Calculated properties

1. ScInN$_2$ (Cm): LAK ΔH$_f$ -1.00 eV/atom
2. Sr$_2$SnO$_4$ (I4/mmm), at 15 GPa: GGA-PBEsol computed E$_g$ (direct) 4.108 eV; vs measured: Sr2SnO4 (Cmce) at ambient pressure: optical gap 4.6 eV (roughly, at an unstated temperature, by optical absorption)